Task: estimate the PBEsol result for copper(I) tetracyanoborate (space group P-43m) (-2% equibiaxial strain in (110)).
Answer: energy difference ΔE with respect to the unstrained lattice 1.968 meV/atom and average of the two in-plane principal stresses (tension taken as positive) -0.881 GPa

Task: estimate the rev-vdW-DF2 result for CaAu2GeS2Se2 (space group C2) (+1.2% equibiaxial strain in (100)).
Answer: theoretical energy gap 0.9 eV

Task: estimate the PBEsol result for Hf2Ir2Co2GaAl (space group P-4m2) (-2.4% biaxial strain in the (001) plane).
Answer: cell parameter a 4.235 Å, cell length c 6.456 Å, crystallographic density Dx 13.71 g cm⁻³, mean nearest-neighbour distance 2.657 Å, d_min(Ir–first shell) 2.651 Å and distance from iridium to the furthest atom in its first coordination sphere 2.674 Å

Task: estimate the vdW-DF-cx result for Ba6MgLi (space group I4/mmm) (remark: doubtful: it includes the strain energy of another functional's geometry).
Answer: formation energy per atom 0.0 eV atom⁻¹

Task: estimate the HSE06 result for Zn4MnSe4Te (space group I-4).
Answer: maximum spin magnetic moment on a single atom 4.558 μ_B

Task: estimate the HSE03 result for Mg2AgO6I (space group R3).
Answer: strong optical absorption onset E_onset at 10 μm⁻¹ 5.057 eV, R at 589 nm 10.67 %, refractive index at 589 nm 1.970, optical extinction coefficient at a wavelength of 589 nm 0.014, refractive index at 193 nm 2.123 and optical extinction coefficient at a wavelength of 193 nm 0.443

Q: What does PBEsol give for L21 TiFe2Ga (-1.5% equibiaxial strain in (001))?
A: The magnetization M is 0.2 Bohr magnetons per atom.

Q: What does r2SCAN give for NiPdIn2 (space group Pmm2)?
A: The cell parameter a is 3.214 Å, the cell parameter along the b axis is 4.518 Å, the cell length c is 13.49 Å, the crystallographic density Dx is 10.04 g cm⁻³, the mean nearest-neighbour distance is 2.724 Å and the d_min(Ni–first shell) is 2.667 Å.

Task: estimate the HISS result for ordered Ba1.5Sr0.5Ti2O5 (space group I4/mmm).
Answer: magnetization M 0.0 Bohr magnetons per atom

Q: What does PET-OMat-S (machine-learned potential) give for Ru3Al5 (space group C2/m)?
A: The volume per atom is 14 A^3/atom.

Q: What does BEEF-vdW give for ordered AuBTe0.25S0.25Se1.5 (space group P1)?
A: The electron effective mass m* is 0.48 m_0.

Task: estimate the r2SCAN result for Ga2Al4P5As (space group Cm) (+3% biaxial strain in the (001) plane).
Answer: theoretical energy gap 1.6 eV

Q: What does MACE-MPA-0 (machine-learned potential) give for CoIn2Ni9 (space group P4/mmm)?
A: The Hill shear modulus is 76.99 GPa, the Young's modulus (Voigt–Reuss–Hill average) is 200.3 GPa, the C11 is 242.2 GPa, the C12 is 129.4 GPa, the C13 is 137.3 GPa and the C33 is 218.1 GPa.

Q: What does HSE06 give for tin(IV) sulfide (space group Fd-3m) (+1.2% shear deformation between [001] and [110])?
A: The electron effective mass m* is 0.42 m_0.

Q: What does rev-vdW-DF2 give for zinc(II) selenide (space group P63/mmc)?
A: The density of electronic states g(E) within roughly 0.2 eV on either side of the Fermi level is 0.172 states/eV per atom, the average Fermi velocity is 3.483 10⁵ m/s and the energy difference ΔE with respect to the R-3m phase is 134.7 meV/atom.

Q: What does r2SCAN give for beta-manganese dioxide?
A: The maximum spin magnetic moment on a single atom is 2.397 μ_B.
In experiments on it, the ordered moment is 2.34 μB (rutile, for Mn, neutron scattering).